stibnite-type Bi2S3, ε_biax = +3% in the (100) plane
functional: rev-vdW-DF2
mean electron mass: 0.38 m_e
measured: Bi2S3 (Pnma): electron mass = 0.76 m_e (polycrystal, 3.4e+19 carriers per cm³, 295 K)

Mn4Si7 (space group P-4c2), +0.8% uniaxial strain along [001]
functional: TM
remark: doubtful: the cell isn't fully relaxed
mean electron mass: 1.91 m_e

C3H7PO2 (space group P-1, no. 2), at 4 GPa
functional: LDA
remark: doubtful
mean electron mass: 2.97 m_e

BaIn2O4 (space group I4/mmm), on the lattice of SrIn2O4
functional: rev-vdW-DF2
mean electron mass: 0.27 m_e

scheelite-type ScVO4 (space group I4_1/a, no. 88)
functional: SCAN
remark: doubtful
mean electron mass: 3.48 m_e

NaNbO3 (space group Pm-3m, no. 221), at 8 GPa
functional: PBEsol
remark: doubtful
mean electron mass: 0.38 m_e

NaSbV4O12 (space group P-1, no. 2), ε_biax = +2% in the (001) plane
functional: r2SCAN
mean electron mass: 3.14 m_e

Mg2Ga2S2Se3 (space group P-3m1, no. 164)
functional: r2SCAN+rVV10
mean electron mass: 0.17 m_e

P2S3 (space group P2_1/c, no. 14), at the lattice parameters of As2S3
functional: rev-vdW-DF2
mean electron mass: 1.03 m_e

ZrPt2Se6 (space group C2/m)
functional: rev-vdW-DF2
remark: doubtful: the gap is so narrow that the bands may be inverted
mean electron mass: 0.47 m_e

CaSiN2 (space group I-42d)
functional: HSE12
mean electron mass: 1.10 m_e

Cs2TeCl4Br2 (space group I4/mmm, no. 139)
functional: SCAN
mean electron mass: 0.55 m_e

ZrTiSnS6 (space group P3m1, no. 156)
functional: AK13
remark: doubtful
mean electron mass: 0.70 m_e

ZrTiGe2O8 (space group I-4, no. 82)
functional: optB88-vdW
remark: doubtful
mean electron mass: 6.89 m_e

LaNaSeSO8 (space group P3m1), on the lattice of LaAgSeSO8
functional: PBEsol
mean electron mass: 0.81 m_e

Cu3NO3Se (space group R3c, no. 161)
functional: PBEsol
mean electron mass: 0.90 m_e